Computed values

r2SCAN+rVV10 run on T2-MgAl₂C₂ finished: formation energy = -0.20 eV per atom
r2SCAN run on La7Pt5 (C2/m) finished: formation energy = -1.08 eV per atom
r2SCAN run on half-Heusler MgPdSb (F-43m) finished: formation energy = -0.66 eV per atom
r2SCAN run on Y5Mo2O12 (C2/m) finished: formation energy = -3.35 eV per atom
r2SCAN run on CuHgSe₂ (P2₁/c) finished: formation energy = -0.12 eV per atom
r2SCAN run on AuTa₃O₈ (Ibam) finished: formation energy = -2.58 eV per atom
r2SCAN run on LiTi₃O₆ (C2/m) finished: formation energy = -3.16 eV per atom
HSE06 run on Ba₄Ta₂O₉ (C2/c) finished: formation energy = -3.03 eV per atom
r2SCAN+U run on V3W2O12 (Pbcn) finished: formation energy = -2.25 eV per atom
r2SCAN run on Y₄GaGe₃ (Pmm2) finished: formation energy = -0.94 eV per atom
r2SCAN+rVV10 run on MgScAlO4 (P21/m) finished: formation energy = -3.45 eV per atom
r2SCAN run on InCr₃Tc₂Se₈ (R3̄m) finished: formation energy = -0.43 eV per atom
r2SCANh run on Ag₂HgSnTeSe₃ (P1) finished: formation energy = -0.30 eV per atom
r2SCAN run on Ni₅O₆ (C2/m) finished: formation energy = -1.10 eV per atom
HSE06 run on chalcopyrite lithium gallium telluride finished: formation energy = -0.76 eV per atom
r2SCAN+U run on MnInSiO₅ (Pnnm) finished: formation energy = -2.38 eV per atom
r2SCAN run on Mn3Ga2Al2 (I4/mmm) finished: formation energy = -0.20 eV per atom
r2SCAN+U+rVV10 run on TiCl2F (Immm) finished: formation energy = -2.53 eV per atom
r2SCAN run on Rb₂Cu₂SnTe₄ (Ibam) finished: formation energy = -0.57 eV per atom
r2SCAN run on Y₃Pt (Pnma) finished: formation energy = -0.76 eV per atom
r2SCAN run on NaLu₂F₇ (Cmm2) finished: formation energy = -4.07 eV per atom
HSE06 run on CuPtF₆ (P1̄) finished: formation energy = -1.60 eV per atom
r2SCAN+rVV10 run on La₄Pt₂Bi (I4̄2d) finished: formation energy = -1.02 eV per atom
HSE06 run on M-yttrium tantalate (C2/c) finished: formation energy = -3.39 eV per atom [experimental value: formation enthalpy = -2067 kJ/mol (powder, 298 K, oxide melt solution calorimetry)]